Bi8Te9 (R-3m, No. 166) (-2% biaxial strain in the (0001) plane) was studied in B3LYP (remark: doubtful), where its theoretical Eg^dir equals 0.396 eV.

Within HSE06, a two-dimensional crystal of CoBr2 (cobalt(II) bromide) (+3% biaxial strain in its plane) is found to have a highest spin magnetic moment among all atomic sites of 2.637 μB.

Within SevenNet-l3i5 (machine-learned potential), AgAl4 (P-6m2) is found to have a cell volume per atom of 17 Å³/atom.

calcite-type gallium borate (R-3c, No. 167) was studied in HSE06@PBE, where its theoretical Eg^dir equals 6.046 eV.

Al2LaO6Y (I-42m, No. 121) (+1% uniaxial strain along [001]) was studied in PBEsol, where its lattice constant a equals 5.241 angstrom, its c-axis lattice parameter equals 7.614 angstrom, its calculated density equals 5.998 g/cm3, its mean NN distance equals 1.999 angstrom, its minimum first-shell distance around O equals 1.894 angstrom and its longest O–X distance (X = first-shell neighbor) equals 1.903 angstrom.

LuO3Y (P3m1, No. 156) (-3% biaxial strain in the (0001) plane) was studied in r2SCAN (remark: doubtful), where its electron effective mass equals 0.62 m₀.

As measured, TiSe (P63/mmc) has a volume of 17.06 Å³/atom (diffraction). Within vdW-DF-C09, TiSe (P63/mmc) is found to have a cell volume per atom of 17 Å³/atom.

Within PBE, CoNiSi4 (R-3m, No. 166) (remark: doubtful: it includes the strain energy of another functional's geometry) is found to have a heat of formation of -0.4 eV/atom.

Within PBEsol, TaW (Cmmm, No. 65) (-0.75% uniaxial strain along [001]) is found to have a DOS within ~0.2 eV of EF of 0.746 states/eV per atom, a mean Fermi velocity ⟨vF⟩ of 6.390 10⁵ m/s, a strain energy of 0.673 meV per atom and a stress along the uniaxial loading direction (positive for tension) of -1.745 GPa.

Lu2IrNi (Fm-3m) was studied in PBEsol, where its calculated density equals 14.01 g/cm3, its mean NN distance equals 2.849 angstrom, its lattice constant a equals 6.581 angstrom and its average of the 8 shortest interatomic distances from the Lu site equals 2.849 angstrom.

ZnSnPAs (Pmm2) (+0.5% uniaxial strain along [010]) was studied in PBE (remark: without LO-TO splitting), where its maximum zone-center phonon frequency (no LO-TO splitting) equals 299 cm-1.

Experimentally, unstrained Sb2SeTe2 (alloy, R-3m) has a band gap of 0.38 eV (4.2 K, infrared transmission). Sb2SeTe2 (C2/m, No. 12) (+1% biaxial strain in the (001) plane) was studied in HSE03, where its theoretical band gap Eg equals 0.2 eV.

Be3CoO4 (I-42m, No. 121) was studied in PBE, where its minimum optical phonon frequency ω_min at the Γ point (imaginary modes negative) equals 241.4 cm-1.

Measurements on unstrained GaP (zinc blende, F-43m) find a highest zone-centre phonon of 367 cm⁻¹ (Raman spectroscopy). GaP (F-43m) (on the lattice of InP) was studied in r2SCAN (remark: without LO-TO splitting), where its maximum zone-center phonon frequency (no LO-TO splitting) equals 267 cm-1.

Within PBEsol, a two-dimensional crystal of HfS6Ti (+2% biaxial strain in its plane) is found to have an electron effective mass of 0.61 m₀.

HfSnTe2Se2 (C2) (-1.5% uniaxial strain along [100]) was studied in PBE, where its electron effective mass equals 0.59 m₀.

BiF3 (bismuth trifluoride) (Fm-3m, No. 225) was studied in PET-OMAD-S (machine-learned potential), where its minimum optical phonon frequency ω_min at the Γ point (imaginary modes negative) equals -139.4 cm-1.

Within SCAN, GaInO3 (Cm, No. 8) (remark: doubtful) is found to have an orientationally averaged effective hole mass (harmonic average) of 5.818 m₀.

LaPtSb (P-6m2) was studied in r2SCAN, where its cell volume per atom equals 26 Å³/atom.

Within WC, AuInO (Cmme, No. 67) is found to have a theoretical band gap Eg of 0.0 eV.

Within MACE-MPA-0 (machine-learned potential), NSiTi (I41md, No. 109) (remark: without LO-TO splitting) is found to have a maximum zone-center phonon frequency (no LO-TO splitting) of 512 cm-1.

In experiments on KTaO3 (Pm-3m), the volume is 12.69 Å³/atom (298 K, diffraction). perovskite potassium tantalate was studied in PBEsol, where its cell volume per atom equals 13 Å³/atom.

Within LDA, Co2GeSi (P21, No. 4) (+1.5% shear strain between [010] and [001]) is found to have a strain energy of 0.883 meV per atom and a shear stress of 1.732 GPa.

Ba3ScFeO6 (R-3c) was studied in PBE+U, where its highest spin magnetic moment among all atomic sites equals 4.230 μB.